We ran r²SCAN+rVV10 with HSE06 band edges on vanadium at the Mg position in GeMgTe2 in R-3m and found that its (+1/0) charge transition level above the VBM is 0.18 eV and its (+1/0) charge transition level below the CBM is 0.45 eV. We ran r²SCAN with HSE06 band edges on the point defect Ge_Zn in CdGe2P4Zn in I-4 (in the growth that favours it most) and found that its E_form at the VBM (q = +2) is -0.75 eV, its E_form at the VBM (q = +1) is 0.15 eV, its E_form at the VBM (q = 0) is 1.35 eV and its E_form at the VBM (q = -1) is 3.45 eV. We ran DFT-r2SCAN on a random alloy of PtCu0.75Fe2.25 in Pm-3m and found that its E_form is -0.15 eV atom⁻¹. When a dilute As solute in Ge6Mn6Zr in P6/mmm is calculated with DFT-r2SCAN (remark: it replaces Ge; with a chemical potential of 0.0 eV for the replaced atom), the solution energy relative to the elemental solute is -0.20 eV. We ran DFT-HSE06 on C on S's site next to Cl on S's site in 2H-MoS2 in P63/mmc and found that its (+1/0) charge transition level above the VBM is 0.08 eV, its (+1/0) charge transition level below the CBM is 1.36 eV, its (0/-1) charge transition level above the VBM is 0.72 eV and its (0/-1) charge transition level below the CBM is 0.71 eV. When the (01-12) facet of Ba3O9SrTa2 in P-3m1 (terminated by a half-occupied layer of O over Ta, from the bulk band edges) is calculated with DFT-HSE06, the E_vac − E_CBM is 1.22 eV. We ran DFT-HSE06 on Al on Cu's site in Cu2Al2Se3S in C2 and found that its (+2/0) charge transition level above the VBM is 1.61 eV and its (+2/0) charge transition level below the CBM is 0.85 eV. When cation-ordered wurtzite N4WZn3 is calculated with DFT-r2SCAN, the theoretical minimum direct energy gap is 3.19 eV and the theoretical SOC-corrected band gap is 2.99 eV. In the lab, it shows a band gap of 4.0 eV (powder, diffuse reflectance). We ran r²SCAN+rVV10 on CaRhB in P4/nmm and found that its E_form is -0.51 eV atom⁻¹. When the (100) facet of C6H15NO8 in P21 (terminated by H (out of HO) over H, O (out of HO) and H) is calculated with r²SCAN+rVV10, the perpendicular relaxation of the outermost hydrogen atoms away from the slab's central plane is -0.49 angstrom. We ran r²SCAN+rVV10 on the point defect V_Se^0 in Se3SiTe3Y8 in R-3m (Se-rich) and found that its ΔEf without atomic relaxation is 4.80 eV. When the point defect Al_Hf in ordered Hf0.5Zr0.5O2 in P21 is calculated with r²SCAN with HSE06 band edges (remark: further charges may be stable), the free-to-bound emission linewidth at 300 K (electron capture in charge state 0) is 0.70 eV. When C on Si's site next to a vacancy of Si in β-Si3N4 in P63/m is calculated with DFT-HSE06 (remark: some electrons of C_Si–v_Si(-6) may be the host's own; C_Si–v_Si(-6) may not be converged; C_Si–v_Si can rearrange into a lower defect; shallow levels aren't counted), the lowest stable charge state is -6 e. We ran DD-RSH-CAM on the point defect P_Si in LiN3Si2 in Cmc21 and found that its (+1/-1) charge transition level above the VBM is 5.39 eV, its (+1/-1) charge transition level below the CBM is 2.27 eV, its (-1/-3) charge transition level above the VBM is 6.33 eV and its (-1/-3) charge transition level below the CBM is 1.33 eV. We ran r²SCAN+rVV10 on a random alloy of Mo0.75Ta0.25Se2 in P63/mmc and found that its average volume per atom is 20.9 Å³ per atom. We ran DFT-r2SCAN on Ag2SiS3 in P21/c and found that its E_form is -0.47 eV atom⁻¹. When the (100) facet of Ga2O7Si2 in P21/c (terminated by O over Ga, O and Si, from the bulk band edges) is calculated with DFT-r2SCAN, the E_vac − E_CBM is 4.41 eV. We ran DFT-r2SCAN on the (100) surface of TaIrSi in Pnma (ending in Ir over Si and, on the other side, ending in Ta over Ta) and found that its mean E_surf is 3.08 J/m2 and its directionally averaged mean tensile surface stress f is 2.7 N/m. When the (110) surface of Nb21S8 in I4/m (ending in S over Nb and NbS) is calculated with DFT-r2SCAN, the vacuum work function is 4.07 eV. When As vacancy in Ga27As26N in P1 (site 1a at 0.87 0.5 0.22, in the growth that favours it most) is calculated with r²SCAN with HSE06 band edges, the E_form at the VBM (q = -3) is 5.32 eV. We ran DFT-r2SCAN on the (111) surface of NbSi in Cmcm (ending in Si over Nb) and found that its vacuum work function is 4.45 eV. When the (110) facet of rock-salt CaO (terminated by CaO over CaO, from the bulk band edges) is calculated with DFT-r2SCAN, the E_vac − E_VBM is 4.39 eV. We ran r²SCAN+rVV10 on the (001) surface of KSb2Se4 in P-1 (ending in Sb over Se) and found that its perpendicular relaxation of the outermost antimony atoms away from the slab's central plane is -0.29 angstrom. When the point defect F_Te in CaSeSrTe in R3m (in the growth that favours it most) is calculated with r²SCAN+rVV10 with HSE06 band edges, the E_form at the VBM (q = +1) is -1.19 eV, the E_form at the VBM (q = 0) is 0.98 eV and the E_form at the VBM (q = -1) is 3.88 eV.